DFT results

We ran MACE-MPA-0 (machine-learned potential) on h-MgO [P6_3/mmc] (-1.5% biaxial strain in the (11-20) plane) and found that its strain energy per atom is 2.592 meV atom⁻¹ and its average in-plane stress (σxx + σyy)/2 (tensile > 0) is -2.451 GPa.
When the indium gallium nitride InGa2N3 [Imm2] is calculated with DFT (PBEsol), the average volume per atom is 12.6 Å3/atom.
When SrCaZrPbO6 [R3] is calculated with DFT (PBEsol), the Voigt–Reuss–Hill shear modulus is 61.84 GPa, the Hill-averaged Young's modulus is 160.6 GPa, the C11 is 242.6 GPa, the C12 is 115.8 GPa, the C13 is 85.83 GPa and the C33 is 168.2 GPa.
When cubic perovskite CsYbCl3 [Pm-3m] (+2.4% uniaxial strain along [110]) is calculated with DFT (r2SCAN), the lowest optical-branch frequency at the BZ center (negative for an imaginary mode) is 37.40 cm^-1.
When Ca4SnN4 [P-1] (on the lattice of Ca4TiN4) is calculated with DFT (PBEsol) (remark: without LO-TO splitting), the maximum zone-center phonon frequency (no LO-TO splitting) is 672 cm^-1.
We ran DFT (r2SCAN) on AgIn3P2Te2 [P-4m2] and found that its average volume per atom is 29.6 Å3/atom.
When Mg2ScPd3 intermetallic [P4/mmm] (+1.5% uniaxial strain along [110]) is calculated with rev-vdW-DF2, the density of states N(E) averaged over approximately EF ± 0.2 eV is 0.467 states/eV per atom, the strain energy per atom is 1.710 meV atom⁻¹ and the uniaxial stress (tension positive) is 1.765 GPa.
When SrMg2Cu intermetallic [R3m] (on the lattice of SrMg2Pt) is calculated with hybrid DFT (HSE06), the density of states N(E) averaged over approximately EF ± 0.2 eV is 0.576 states/eV per atom and the mean carrier speed at the Fermi energy is 6.419 10⁵ m/s.
When Fr2ZnCdI6 [P-3m1] (on the lattice of Fr2MgZnI6) is calculated with HLE16, the calculated energy band gap is 2.88 eV.
We ran GW (G0W0@r²SCAN) on the potassium zinc lead oxide K2ZnPbO4 [P2/m] (on the lattice of K2CdPbO4) and found that its calculated energy band gap is 2.13 eV.
We ran TASK on the rubidium silver selenide RbAgSe [P4/nmm] (remark: doubtful) and found that its hole effective mass (harmonic mean over directions) is 0.968 m0.
When the copper indium telluride CuInTe2 [I-42d] (-0.5% biaxial strain in the (110) plane) is calculated with DFT (r2SCAN), the average volume per atom is 30.1 Å3/atom. In the lab, unstrained CuInTe2 (I-42d) shows a volume of 29.33 Å³/atom (diffraction).
When HgZn3S2Se2 [P3m1] is calculated with Stillinger-Weber (force field), the average volume per atom is 22.6 Å3/atom.
We ran LAK on Sc2IrCo intermetallic [Fm-3m] and found that its heat of formation is -0.81 eV per atom.
When the hafnium nickel silicide HfNiSi2 [Pmn2_1] is calculated with DFT (PBEsol), the bulk resistivity at room temperature is 40.0 μΩ-cm.
When SrCaGe2Se4 [P2/m] (-1.2% biaxial strain in the (001) plane) is calculated with DFT (PBEsol) (remark: without LO-TO splitting), the maximum zone-center phonon frequency (no LO-TO splitting) is 209 cm^-1.
When the cesium zinc chloride Cs2ZnCl5 [P4/mmm] is calculated with hybrid DFT (HSE06), the highest zone-center phonon frequency of the computed cell is 241.3 cm^-1.
When Cs3Na3H4F2 [Amm2] is calculated with hybrid DFT (HSE06), the calculated energy band gap is 2.75 eV.
When half-Heusler LiCdP is calculated with HSEsol, the calculated direct band gap is 1.439 eV. As measured, it has a band gap of 1.3 eV (half-Heusler).
We ran DFT (r2SCAN) on Be2Zn2SeS3 [C2] and found that its lowest optical-branch frequency at the BZ center (negative for an imaginary mode) is 108.9 cm^-1, its direction-averaged optical dielectric constant is 5.434 and its polarization-averaged long-wavelength refractive index is 2.331.
We ran SevenNet-l3i5 (machine-learned potential) on LiAgCu [Imm2] and found that its B0 is 75 GPa.
We ran PET-OMAD-S (machine-learned potential) on NbPd [P4/mmm] and found that its Voigt–Reuss–Hill shear modulus is 85.15 GPa, its Hill-averaged Young's modulus is 221.3 GPa, its C11 is 321.3 GPa, its C12 is 88.76 GPa, its C13 is 136.6 GPa and its C33 is 291.7 GPa.
We ran MACE-MPA-0 (machine-learned potential) on Cu8PdPt intermetallic [P4/m] and found that its average volume per atom is 12.8 Å3/atom.
When Pd2Ga3 intermetallic [P-3m1] (on the lattice of Pd2Al3) is calculated with SCAN, the density of states N(E) averaged over approximately EF ± 0.2 eV is 0.229 states/eV per atom.